When Mg2Hg2S3Se (space group P3m1) is calculated with DD-PBE0, the computed band gap is 1.3 eV. When alpha-O5V2 (space group #59) (+0.5% isotropic strain within the (001) plane) is calculated with MACE-MPA-0 (machine-learned potential) (remark: doubtful: it relaxed to a cell whose proportions differ from the given one's by over 8%), the volume is 14 Å³/atom. In experiments on unstrained O5V2 (Pmmn), the volume is 12.91 Å³/atom (diffraction). We ran vdW-DF3-opt2 on InTi2 (space group #194) and found that its volume is 18 Å³/atom. When ScInGa2N4 (space group P3m1) (at 1.5 GPa) is calculated with PET-OMat-S (machine-learned potential), the mean lattice thermal conductivity at 300 K is 44.80 W/(m K), the lattice thermal conductivity across the c axis at 300 K is 55.13 W/(m K), the lattice thermal conductivity along the c axis at 300 K is 24.16 W/(m K) and the mean lattice thermal conductivity at 300 K with a single isotope of each element is 46.46 W/(m K). When Cs2Ga2As2O (space group C2/m) (+6.75% shear strain between [100] and [010]) is calculated with HSE06, the lowest optical phonon at the zone centre (negative if imaginary) is 45.21 cm⁻¹. When K2FeGeTe4 (space group I-42m) is calculated with M06-SX, the computed band gap is 1.1 eV. When Ge7Sn (space group Cm) is calculated with r²SCAN, the mean distance from the Sn site to its 4 nearest neighbours is 2.605 Å. When Co4Cr3Ge2 (space group #164) is calculated with HISS (remark: doubtful: the cell isn't fully relaxed), the computed band gap is 0.0 eV.